- hexagonal Mg₃PdAl₃Ge₂ (P6̄2m): HSE06 density of states N(E) averaged over approximately E_F ± 0.4 eV 0.188 states/eV per atom, VRH shear modulus G 45.56 GPa, Young's modulus (Voigt–Reuss–Hill average) 115.4 GPa, C11 149.6 GPa, C12 48.38 GPa, C13 53.58 GPa
- Ta2W3S5Se5 (Cm), P substituting for Se (site 1 of 5), 1 in 15: optB86b-vdW density of states N(E) averaged over approximately E_F ± 0.4 eV 0.335 states/eV per atom
- orthorhombic nickel(II) selenite (Pnma): r2SCAN+rVV10 (remark: not the ground state) largest atomic spin magnetic moment 1.708 μB [experimental value: ordered moment = 2.11 μB (for Ni, 2.3 K, neutron powder diffraction)]
- monoclinic InGa₇P₅As₃ (Cm), germanium at the gallium position (site 6 of 7), 14.3% Ge doping: r²SCAN mean dopant–neighbour distance over the 4 closest atoms 2.423 angstrom, ΔV_atom/V_atom 1.484 %
- monoclinic Nb₄SnAuC₂ (C2/m): r²SCAN density of states N(E) averaged over approximately E_F ± 0.4 eV 0.380 states/eV per atom
- La3PdGa3Ge2 (P-62m): MACE-MPA-0 (machine-learned potential) E_f -0.78 eV per atom
- tetragonal CuAsO₄ (I4̄), silver at the copper position, 1 out of 4: PBEsol substitution energy E_sub 0.96 eV
- hexagonal BaAuSn (P6₃/mmc), (112̄0) surface plane, thickness t = 4.7 Å: rev-vdW-DF2 workfunction 3.56 eV
- orthorhombic WMoS₄ (Cmm2), free-standing 2D crystal, 4-layer: HSE06+D3(BJ) valence band maximum below the vacuum level 5.67 eV
- monoclinic Zr₂Sn₃S₇Se₃ (Cm), free-standing 2D crystal, 1-layer-thick film: LDA cleavage energy 0.23 J m-2
- orthorhombic Hf₃Co₄Si₄ (Immm), neutral cobalt on the hafnium site (6-fold site), supercell of 33 atoms: PBEsol density of states N(E) averaged over approximately E_F ± 0.4 eV 0.698 states/eV per atom, spin polarisation near the Fermi level -3.64 %, total magnetic moment per cell 1.511 μB, largest atomic spin magnetic moment 0.979 μB
- TaW3S2Se6 (Pmm2), neutral W vacancy (site 2 of 3), 24-atom cell: rev-vdW-DF2 density of states N(E) averaged over approximately E_F ± 0.4 eV 0.292 states/eV per atom
- orthorhombic K₅H₄F (Immm): PBEsol E_f -0.72 eV per atom
- monoclinic Bi₄As₄Se₈Te₃S (Pm): HSE06+D3(BJ) (remark: doubtful: it includes the strain energy of another functional's geometry) ΔE_mix vs. R3̄m BiAsSe₂Te and R3̄m BiAsSe₂S 2.216 meV per atom
- Fe6GeGa (P-6m2): optB88-vdW net magnetization 1.54 μB per atom
- monoclinic PtNi₆Zn₂ (C2/m): PBEsol density of states N(E) averaged over approximately E_F ± 0.2 eV 1.190 states/eV per atom, spin polarisation near the Fermi level -52.42 %, VRH shear modulus G 76.94 GPa, Young's modulus (Voigt–Reuss–Hill average) 205.5 GPa, largest atomic spin magnetic moment 0.366 μB, Poisson's ratio (Voigt–Reuss–Hill average) 0.336